Computed values

As measured, HInO2 (Pmn21) has a volume of 9.80 Å³/atom (diffraction). hybrid DFT (HSE06) gives HInO2 (space group R3m) an average volume per atom of 11.1 Å³/atom.
OFR2 predicts that InAu4Ni (space group P4/mmm) has an average volume per atom of 16.7 Å³/atom.
r2SCAN+D3(BJ) predicts that CH3Cl (space group Cmc21) (at 3 GPa) has an average volume per atom of 9.6 Å³/atom.
r2SCAN+rVV10 predicts that CdCo2O3 (space group P3m1) (remark: not the ground state) has an average volume per atom of 12.9 Å³/atom.
vdW-DF2 gives YInTe2 (space group R3m) an average volume per atom of 38.8 Å³/atom.
Experiment gives Li2GeO3 (Cmc21) a volume of 10.66 Å³/atom (diffraction). DFT (r2SCAN) gives Li2GeO3 (space group Cc) an average volume per atom of 10.5 Å³/atom.
DFT-PBEsol predicts that ZnCdSeTe (space group I2_12_12_1) has an average volume per atom of 27.9 Å³/atom.
In the lab, AuSn (P63/mmc) shows a volume of 22.35 Å³/atom (diffraction). DFT-PBEsol predicts that delta-AuSn (space group P63/mmc) has an average volume per atom of 22.6 Å³/atom.